First-principles data

r²SCAN predicts that a neutral Sc vacancy (site 2 of 2) in GaSc3O6 (R-3) (40-atom cell) has a cell spin magnetic moment of 3 μ_B and a maximum spin magnetic moment on a single atom of 0.686 μ_B.

MACE-MPA-0 (machine-learned potential) predicts that TiW4 intermetallic (C2/m, no. 12) (remark: without LO-TO splitting) has a maximum zone-center phonon frequency (no LO-TO splitting) of 283 cm⁻¹.

PBEsol gives the (010) surface of OsSe2 (Pnnm) (6.0 Å film) a mean nearest-neighbour distance of 2.385 Å, a separation of the film's two opposite outermost atomic planes of 4.636 Å and a closest atom–atom distance of 2.346 Å.

HSE06 predicts that Al5As4Sb (I-4m2, no. 119) has a calculated direct band gap of 1.916 eV.

PET-OMAD-S+D3(BJ) (machine-learned potential) predicts that Ag3BiSe3 (R3c) has a VRH shear modulus G of 7.54 GPa, a VRH-averaged elastic modulus E of 21.36 GPa, an elastic stiffness coefficient c11 of 51.98 GPa, an elastic stiffness coefficient c12 of 49.94 GPa, an elastic stiffness coefficient c13 of 31.94 GPa and an elastic stiffness coefficient c33 of 56.64 GPa.

PBEsol gives LaSiGeNbO8 (I-4m2, no. 119) an incompressibility of 171 GPa.

PBE gives an Ag-on-Mg substitution in MgVAs2 (magnesium vanadium arsenide) (P63/mmc, no. 194) (substituted fraction x = 1/8) a lattice parameter along the a axis of 3.527 Å, a cell parameter along the c axis of 13.61 Å, an average distance from the dopant site to its 6 nearest neighbors of 2.799 Å and a relative change in mean atomic volume of 0.531 %.

PBEsol predicts that the (110) surface of Ir4Pt intermetallic (I4/m, no. 87) (12.9 Å thin film) has a surface energy of 3.3 J m-2.

AM05 gives a neutral N self-interstitial in Ge5SiN8 (I-4, no. 82) (supercell of 28 atoms) a cell spin magnetic moment of 1 μ_B and a maximum spin magnetic moment on a single atom of 0.309 μ_B.

PET-OMat-S (machine-learned potential) gives HfVB2 (hafnium vanadium boride) (Pmn21, no. 31) a ΔHf of -0.7 eV atom⁻¹.

LDA predicts that the (0001) surface of 4H-Ag (P63/mmc) (4.7 Å film) (remark: doubtful: the k-mesh, or the interpolation on it, may be too coarse) has a work function φ of 5.0 eV. Experiment gives Ag (fcc (A1), Fm-3m) a work function of 4.5 eV.

r²SCAN gives the (11-20) surface of SrCu2Ga intermetallic (R-3m, no. 166) (6.4 Å thin film) a work function φ of 3.5 eV.

rev-vdW-DF2 predicts that the (11-20) surface of ZrRuN2 (zirconium ruthenium nitride) (R-3m, no. 166) (9.9 Å thin film) has a work function φ of 4.4 eV.

HSE06@PBE predicts that an atomically thin sheet of Si3H (outermost H replaced by Br) has an electron affinity χ of 4.1 eV.

PBEsol gives K (Im-3m) (remark: doubtful) an average volume per atom of 71 A^3/atom. In experiments on K (Im-3m), the volume is 72.23 Å³/atom (78 K, diffraction).

LDA gives a MoGeSi(110) slab (I4mm, no. 107) (4.6 Å thin film) a surface energy of 2.2 J m-2.

LAK gives a N-on-O substitution in rutile-type tungsten dioxide (doped with 12.5% nitrogen) an electronic DOS in a window of about ±0.4 eV centered on the Fermi energy of 0.320 states/eV per atom.

PBEsol predicts that a neutral vacancy on the Sc sublattice in ScTaInC (scandium tantalum indium carbide) (P63mc, no. 186) (+0.8% biaxial (0001) strain, 32-atom supercell, elemental reference states) has a defect formation enthalpy ΔHf of 4.7 eV.

PBEsol predicts that the (010) surface of W3Mo intermetallic (Cmmm, no. 65) (4.5 Å thin film) has a surface energy of 3.3 J m-2.

PBE0@PBE gives a neutral O vacancy in ZrO2 (P42/nmc) (24-atom cell) a calculated widest band gap in the vicinity of the Fermi level of 3.717 eV and a calculated ε(lowest unoccupied) − ε(highest occupied) of 2.706 eV. Experiment gives undoped ZrO2 (tetragonal, P42/nmc) a band gap of 5.8 eV.

r²SCAN gives N substituting for O (site 3 of 6) in Ga3AlO6 (Cm) (16.7% N) (remark: doubtful) a calculated widest band gap in the vicinity of the Fermi level of 2.053 eV. In the lab, Al0.5Ga1.5O3 (alloy, monoclinic beta, C2/m) shows a band gap of 5.15 eV (film, XPS energy loss onset).

PBE gives a substitutional Ga dopant (site 2 of 4) in Si (silicon) (I-43m, no. 217) (substituted fraction x = 1/46) a cell spin magnetic moment of 0.999 μ_B and a maximum spin magnetic moment on a single atom of 0.088 μ_B.

PBEsol gives a Sn-on-In substitution (next to 4 As) in In2GaAs2Sb (P3m1, no. 156) (doped with 12.5% tin) an electronic DOS in a window of about ±0.4 eV centered on the Fermi energy of 0.144 states/eV per atom.

MACE-MPA-0 (machine-learned potential) predicts that PdNi4 intermetallic (C2/m, no. 12) has an average volume per atom of 12 A^3/atom.